Calculated properties

[r2SCAN] half-Heusler BiCoZr, Bi_Co[0] defect, 24-site supercell: average outward breathing displacement of the defect's nearest neighbours = 0.306 angstrom, maximum atomic displacement in the host lattice = 0.309 angstrom
[PBE] ZrHfO4 (0 1 0) surface in P21/m, 3.6 Å thick film: calculated minimum direct energy gap = 3.777 eV
[r2SCAN] ZnCdBeSe3 (11-20) surface in P3m1, 7.9 Å thick film: calculated minimum direct energy gap = 2.437 eV
[LDA] Cu2SeTe in Pmm2, 2D slab, 3 ML: D(E) averaged from about 0.2 eV below to about 0.2 eV above EF = 0.421 states/eV per atom
[PET-MAD-S 1.6+D3(BJ) (machine-learned potential)] CdZnTe2 in Pmn21, (100) surface, 9.0 Å film: γ_surf = 0.37 J/m^2
[PBEsol] zinc blende GeC: volume = 11.9 Å3/atom
[PBE] Ga5AsSb4 in R3m (remark: doubtful): D(E) averaged from about 0.4 eV below to about 0.4 eV above EF = 0.034 states/eV per atom
[HSE06] Zn2Li2PAs in R3m: calculated energy band gap = 1.76 eV
[PBEsol] HgCdSSe (11-20) surface in R3m, 4.2 Å thick film: CBM depth below vacuum = 4.10 eV
[PBEsol] Pt2GeSi in Pmc21, Cu_Pt defect (next to 4 Ge, 4 Pt and 2 Si), 1 out of 16: cell parameter a = 3.660 angstrom, lattice parameter b = 6.007 angstrom, cell parameter along the c axis = 5.625 angstrom, average nearest-neighbor distance at the 10-coordinate dopant site = 2.665 angstrom, relative variation of the volume per atom = -0.639 %
[r2SCAN] Si2CGe in R3m: density of states at the Fermi level = 0.158 states/eV per atom, mean carrier speed at the Fermi energy = 6.408 10⁵ m/s
[PBEsol] PbSi4C5 in I-4, Si_i[0] defect, 30-atom cell, chemical potentials of the pure elements: formation energy E_f = 7.47 eV
[PBEsol] cubic NiAs2: volume = 15.5 Å3/atom; vs lab value: volume 16.01 Å³/atom (diffraction)
[PET-MAD-S 1.6 (machine-learned potential)] Li2Na2TeSe in R3m: volume = 24.9 Å3/atom
[r2SCAN] Li4NH in C2/c, O_N defect, 1 out of 4: cell parameter a = 6.860 angstrom, lattice parameter b = 9.795 angstrom, cell parameter along the c axis = 4.832 angstrom, average nearest-neighbor distance at the 8-coordinate dopant site = 2.054 angstrom, relative variation of the volume per atom = -0.538 %
[PBE] CaAg in Cmcm, neutral Ca vacancy, 24-atom cell, Ag-rich (remark: doubtful: it includes the strain energy of another functional's geometry): formation energy E_f = 1.16 eV
[PBE] GaInAsSb in R3m, Te_As defect (next to 1 Ga and 3 In), Te doping level: 12.5%: cell parameter a = 4.429 angstrom, cell parameter along the c axis = 43.31 angstrom, average nearest-neighbor distance at the 4-coordinate dopant site = 2.882 angstrom, relative variation of the volume per atom = 2.378 %
[PBEsol0] V2TiHfO8 in Pm: calculated energy band gap = 3.05 eV
[PBEsol] Ge3SiO8 in C2, In_Ge defect (site 2 of 2), 1 out of 6: total magnetization of the cell = 1 Bohr magnetons, largest atomic spin magnetic moment = 0.203 Bohr magnetons
[PBE] VTiO4 (1 0 0) surface in I-4m2, 5.7 Å thick film: γ_surf = 0.49 J/m^2
[LDA] CdSrNa2Sb2 in Pmc21, Cd_Sr[0] defect, 24-atom cell, chemical potentials of the pure elements (remark: doubtful: it includes the strain energy of another functional's geometry): formation energy E_f = 3.11 eV
[PBE+D3(BJ)] MoWS4 in Pm, W_Mo[0] defect, 36-site supercell: calculated largest energy gap near the Fermi level = 0.916 eV, calculated energy gap between occupied and unoccupied states = 0.916 eV; vs lab value: undoped MoWS4 (alloy, P63/mmc): band gap 1.4 eV (photoluminescence at ambient conditions)
[PET-OMat-S (machine-learned potential)] gamma-P3N5, Si_P defect (4-fold site), 1 out of 12: ΔE_sub = -0.24 eV
[PBEsol+D3(BJ)] AlN (10-10) surface, 13.5 Å thick film: ionization potential (IP) = 5.72 eV; vs lab value: AlN (P63mc): ionisation energy 9.5 eV (air-exposed epitaxial film, unchanged after sputter and anneal, synchrotron ARUPS)